Calculated properties

r2SCAN meta-GGA run on rutile ferrous fluoride [P42/mnm, No. 136] finished: G (polycrystalline average) = 34.9 GPa, Young's modulus of a randomly oriented polycrystal = 94.8 GPa, ν (polycrystalline) = 0.358, elastic stiffness coefficient c11 = 127 GPa, elastic stiffness coefficient c12 = 99.8 GPa, elastic stiffness coefficient c13 = 95.4 GPa [measured: C11 121.1 GPa (298 K), C12 98.72 GPa (1.5 K), C13 93.04 GPa (1.5 K)]
vdW-DF3-opt2 run on hexaboron monoxide [R-3m, No. 166] finished: G (polycrystalline average) = 206 GPa, Young's modulus of a randomly oriented polycrystal = 477 GPa, ν (polycrystalline) = 0.155, elastic stiffness coefficient c11 = 588 GPa, elastic stiffness coefficient c12 = 127 GPa, elastic stiffness coefficient c13 = 53.4 GPa [measured: shear modulus 203 GPa (ceramic, 298 K, with <1% boron, extrapolated to zero porosity), Young's modulus 459 GPa (ceramic, 298 K, with <1% B2O3, extrapolated to zero porosity)]
revTPSS run on apatite pentacalcium fluoride triphosphate finished: G (polycrystalline average) = 43.6 GPa, Young's modulus of a randomly oriented polycrystal = 112 GPa, ν (polycrystalline) = 0.285, elastic stiffness coefficient c11 = 141 GPa, elastic stiffness coefficient c12 = 42.7 GPa, elastic stiffness coefficient c13 = 62.3 GPa [measured: shear modulus 46.4 GPa (fluorapatite, mineral, ultrasonic), Young's modulus 120 GPa (apatite, powder, natural mineral, isotropic compact, extrapolated from high pressure to full density, ultrasonic wave propagation), Poisson's ratio 0.27 (fluorapatite, isotropic polycrystalline average), C11 141 GPa (fluorapatite, 298 K), C12 46 GPa (fluorapatite, 298 K), C13 56 GPa (apatite)]
HSEsol run on tetragonal lead(II) tungstate finished: G (polycrystalline average) = 26.9 GPa, Young's modulus of a randomly oriented polycrystal = 72.5 GPa, ν (polycrystalline) = 0.345, elastic stiffness coefficient c11 = 119 GPa, elastic stiffness coefficient c12 = 74.9 GPa, elastic stiffness coefficient c13 = 55.3 GPa
PBE0 run on B2 TiCo finished: G (polycrystalline average) = 111 GPa, Young's modulus of a randomly oriented polycrystal = 267 GPa, ν (polycrystalline) = 0.204, elastic stiffness coefficient c11 = 284 GPa, elastic stiffness coefficient c12 = 83.1 GPa, elastic stiffness coefficient c13 = 83.1 GPa [measured: shear modulus 54 GPa, Young's modulus 143 GPa, C11 203 GPa (rectangular parallelepiped resonance), C12 129 GPa (rectangular parallelepiped resonance)]
rVV10 run on ZnSO4·7H2O [P212121, No. 19] finished: G (polycrystalline average) = 11.7 GPa, Young's modulus of a randomly oriented polycrystal = 31.1 GPa, ν (polycrystalline) = 0.326, elastic stiffness coefficient c11 = 42.4 GPa, elastic stiffness coefficient c12 = 24.2 GPa, elastic stiffness coefficient c13 = 24.5 GPa
r2SCAN+rVV10 run on tetragonal AGS finished: G (polycrystalline average) = 18.2 GPa, Young's modulus of a randomly oriented polycrystal = 50.4 GPa, ν (polycrystalline) = 0.383, elastic stiffness coefficient c11 = 93.3 GPa, elastic stiffness coefficient c12 = 64.4 GPa, elastic stiffness coefficient c13 = 63.2 GPa [measured: shear modulus 19 GPa, Young's modulus 52 GPa, Poisson's ratio 0.37, C11 87.9 GPa (chalcopyrite, Brillouin scattering), C12 58.4 GPa (chalcopyrite, Brillouin scattering), C13 59.2 GPa (tetragonal, single crystal, 298 K)]
DFT (PBE) run on B2 iron monoaluminide finished: G (polycrystalline average) = 97.1 GPa, Young's modulus of a randomly oriented polycrystal = 246 GPa, ν (polycrystalline) = 0.268, elastic stiffness coefficient c11 = 252 GPa, elastic stiffness coefficient c12 = 139 GPa, elastic stiffness coefficient c13 = 139 GPa [measured: Young's modulus 263 GPa (ordered bcc)]
RPBE run on Cu [Fm-3m] finished: G (polycrystalline average) = 47.1 GPa, Young's modulus of a randomly oriented polycrystal = 125 GPa, ν (polycrystalline) = 0.332, elastic stiffness coefficient c11 = 158 GPa, elastic stiffness coefficient c12 = 108 GPa, elastic stiffness coefficient c13 = 108 GPa [measured: shear modulus 46 GPa (fcc), Young's modulus 120 GPa (fcc), Poisson's ratio 0.34 (isotropic), C11 168 GPa (fcc, single crystal), C12 121.4 GPa (A1, single crystal, 298 K, adiabatic)]
optB86b-vdW run on wurtzite AlN [P63mc] finished: G (polycrystalline average) = 122 GPa, Young's modulus of a randomly oriented polycrystal = 303 GPa, ν (polycrystalline) = 0.245, elastic stiffness coefficient c11 = 380 GPa, elastic stiffness coefficient c12 = 133 GPa, elastic stiffness coefficient c13 = 101 GPa [measured: shear modulus 131 GPa, Young's modulus 300 GPa (wurtzite, ceramic), Poisson's ratio 0.25 (ceramic, 298 K), C11 411 GPa (wurtzite, single crystal, Brillouin scattering), C12 149 GPa (wurtzite, 298 K), C13 100 GPa]
r2SCAN meta-GGA run on tetragonal spinel trimanganese tetroxide finished: G (polycrystalline average) = 48.1 GPa, Young's modulus of a randomly oriented polycrystal = 130 GPa, ν (polycrystalline) = 0.349, elastic stiffness coefficient c11 = 271 GPa, elastic stiffness coefficient c12 = 91.0 GPa, elastic stiffness coefficient c13 = 107 GPa
DFT (PBE) run on barite (barium sulphate) finished: G (polycrystalline average) = 10.4 GPa, Young's modulus of a randomly oriented polycrystal = 29.3 GPa, ν (polycrystalline) = 0.402, elastic stiffness coefficient c11 = 82.1 GPa, elastic stiffness coefficient c12 = 40.6 GPa, elastic stiffness coefficient c13 = 33.8 GPa [measured: shear modulus 22.8 GPa (barite, isotropic polycrystal average), Young's modulus 57.8 GPa (barite, polycrystal, natural massive barite), Poisson's ratio 0.33 (barite, isotropic polycrystal average)]